First-principles data

When HfZrTaNb2N5 (space group Imm2) is calculated with DFT-LDA (remark: doubtful: it includes the strain energy of another functional's geometry), the mixing enthalpy with respect to Imm2 Zr2TaNb2N5 and Imm2 Hf2TaNb2N5 is 0.227 meV/atom.
When a (0001) film of Y2O3 (about 10 Å thick, with Ga for the outermost Y) is calculated with r2SCAN meta-GGA, the conduction band minimum below the vacuum level is 2.18 eV.
We ran PET-OMat-S (machine-learned potential) on ZrGe (space group Pnma) and found that its formation energy from the elements is -0.81 eV atom⁻¹.
When CGeSn2 (space group R3m, no. 160) is calculated with revPBE (remark: doubtful: it includes the strain energy of another functional's geometry), the formation energy from the elements is 0.66 eV atom⁻¹.
We ran PET-OMat-S (machine-learned potential) on Al3In9S14 (space group Pm, no. 6) and found that its polycrystalline shear modulus in the Voigt-Reuss-Hill approximation is 15.33 GPa, its modulus of elasticity (Hill average) is 39.65 GPa and its highest Gamma-point phonon wavenumber of the calculated cell is 356.8 cm^-1.
We ran DFT (PBEsol) on an atomically thin sheet of Te2W and found that its a-axis lattice constant is 3.428 Å, its cell length b is 6.239 Å, its avg. NN distance rNN is 2.728 Å, its thickness between the outermost atoms is 4.158 Å and its average distance from Te to its 3 nearest neighbors is 2.749 Å.
We ran PET-OMat-S (machine-learned potential) on N6Ti5Zr(1 0 0) surface (space group C2/m, no. 12) (film thickness 19.2 Å) and found that its γ_surf is 1.36 J/m^2.
We ran DFT (PBEsol) on MoSi2Ti(0 1 0) surface (space group P21/m, no. 11) (film thickness 9.9 Å) and found that its work function φ is 4.56 eV.
We ran LAK on In2SSe (space group C2/m, no. 12) and found that its direction-averaged hole mass mh (harmonic mean) is 0.359 mₑ.
We ran WC on a V_W× center in tetragonal O3W (space group P4/nmm, no. 129) (32-atom cell, O-rich growth conditions) (remark: doubtful: it includes the strain energy of another functional's geometry) and found that its formation enthalpy is 8.39 eV.
We ran r2SCAN+D3(BJ) on Cd4MgO6Zn (space group Cm, no. 8) (remark: doubtful: it includes the strain energy of another functional's geometry) and found that its formation energy from the elements is -1.58 eV atom⁻¹.
We ran PBE+D3(BJ) on an atomically thin sheet of 4H-S2Sn (layer count 2) and found that its avg. NN distance rNN is 2.580 Å, its thickness between the outermost atoms is 8.821 Å and its average spacing between neighboring layers is 5.857 Å.
We ran PET-OMat-S (machine-learned potential) on the (1 1 0) surface of beta-brass (CuZn) (space group Pm-3m, no. 221) (film thickness 4.2 Å) and found that its γ_surf is 1.07 J/m^2.
When Ga2InO6Sc(10-10) surface (space group P-3m1, no. 164) (film thickness 11.5 Å) is calculated with DFT (PBEsol), the calculated energy band gap is 1.89 eV.
We ran DFT (PBEsol) on the (010) surface of AgCuS (space group Cmcm) (6.7 Å film) and found that its ionization potential is 4.95 eV.
We ran DFT-LDA on the (0 0 1) surface of galena (PbS) (film thickness 14.8 Å) and found that its ionization potential is 4.60 eV. When PbS (Fm-3m) is measured, the ionisation energy is 5 eV (photoemission threshold).
We ran HSE06@PBE on Al5AsP4 (space group I-4, no. 82) and found that its calculated max. energy gap near EF is 2.243 eV and its calculated energy gap between occupied and unoccupied states is 2.243 eV.
We ran r2SCAN meta-GGA on a V_Pd× center in Pd2Rh (space group P-3m1, no. 164) (supercell of 27 atoms) and found that its average DOS within approximately ±0.4 eV of the Fermi level is 1.602 states/eV per atom.
We ran r2SCAN meta-GGA on an atomically thin sheet of Bi2Te3 (space group R-3m, no. 166) (layer count 1) and found that its conduction band minimum below the vacuum level is 4.20 eV. In experiments on Bi2Te3 (R-3m), the electron affinity is 5.2 eV.
When beta-GaN(1 1 0) surface (film thickness 9.5 Å) is calculated with SevenNet-l3i5 (machine-learned potential), the γ_surf is 1.66 J/m^2.
We ran SCC-DFTB+LJ (tight binding) on a V_C× center (site 2 of 2) in hexagonal graphite (C) (36-atom cell, μi = μi(pure element)) (remark: doubtful: it includes the strain energy of another functional's geometry) and found that its formation enthalpy is 8.12 eV.
We ran DFT (PBE) on a V_As× center in As2CaMg2 (space group P-3m1, no. 164) (supercell of 30 atoms) and found that its calculated energy gap between occupied and unoccupied states is 0.000 eV.
When INSr2 (space group R-3m, no. 166) is calculated with DFT (PBEsol), the atomic volume is 26.0 Å^3/atom. In the lab, it shows a volume of 26.69 Å³/atom (150 K, diffraction).
We ran MACE-MPA-0 (machine-learned potential) on B4Co3Lu2Ru3 (space group Cmmm, no. 65) and found that its formation energy from the elements is -0.50 eV atom⁻¹.
When BiTaS4 (space group Cm) is calculated with PBE+D3(BJ), the a-axis lattice constant is 11.82 Å, the cell length b is 3.508 Å, the cell parameter along the c axis is 6.561 Å, the volumetric mass density is 6.437 g/cm3, the avg. NN distance rNN is 2.490 Å and the angle β between the conventional lattice vectors a and c is 100.8 degrees.
When 4H-SZn(10-10) surface (film thickness 6.7 Å) is calculated with DFT (PBE), the γ_surf is 0.45 J/m^2.
We ran HSE06@PBE on the (11-20) surface of wurtzite InP (space group P63mc) (14.7 Å film) and found that its ionization potential is 5.61 eV. In the lab, InP (F-43m) shows an ionisation energy of 5.7 eV (sum of gap and electron affinity).
When a V_Al× center in MgCu2-type Al2Ca (supercell of 24 atoms) is calculated with LAK, the average DOS within approximately ±0.4 eV of the Fermi level is 0.443 states/eV per atom.
We ran rVV10 on Fe substituting for Ga in TlGaSSe (space group P-6m2) (1 in 8) and found that its a-axis lattice constant is 3.937 Å, its cell parameter along the c axis is 16.14 Å, its mean dopant-site bond length (CN = 4) is 2.372 Å and its ΔV/V (per-atom volumes) is -0.947 %.
When Ga2In2SSe3 (space group Cm, no. 8) is calculated with PET-OMAD-S+D3(BJ) (machine-learned potential), the minimum optical phonon frequency ω_min at the Γ point (imaginary modes negative) is 40.31 cm^-1.
We ran DFT (PBEsol) on a Zn_Ga× center in CdGa4O8Zn (space group F-43m, no. 216) (supercell of 28 atoms) and found that its avg. 1NN radial relaxation around the defect (+ outward, − inward) is 0.056 Å and its maximum atomic displacement in the host lattice is 0.069 Å.
We ran DFT (PBE) on Cl5Cs3K2(1 1 0) surface (space group P4/mmm, no. 123) (film thickness 11.5 Å) and found that its avg. NN distance rNN is 3.370 Å, its slab thickness between the outermost nuclei is 9.079 Å and its shortest interatomic distance is 3.137 Å.